Simulation summary

Q: What does HSE06 give for Cu2TlBSe4 in I-4, #82?
A: The volume is 21.2 Å³ per atom.

Q: What does r2SCAN give for PtTiCuAl3 in Pmm2, #25?
A: The volume is 16.9 Å³ per atom.

Task: estimate the PBEsol result for Mg3ZnO4 in P-6m2, #187 (-0.75% (0001) biaxial strain).
Answer: volume 11.0 Å³ per atom

Q: What does PET-OMAD-S+D3(BJ) (machine-learned potential) give for BF2 in P21/c, #14?
A: The volume is 14.0 Å³ per atom.
Measurements on it find a volume of 14.07 Å³/atom (diffraction).

Q: What does BLYP give for GaB3As3Sb in P3m1, #156?
A: The volume is 18.2 Å³ per atom.

Task: estimate the PET-OMat-S (machine-learned potential) result for LaAuSn in P63mc, #186 (+2% (0001) biaxial strain).
Answer: volume 27.0 Å³ per atom

Task: estimate the rMS-RPBEl result for ScInAl2O6 in P-3m1 (at 12 GPa).
Answer: volume 10.4 Å³ per atom

Task: estimate the PBEsol result for HgZnSe2 in P-4m2, #115.
Answer: volume 25.5 Å³ per atom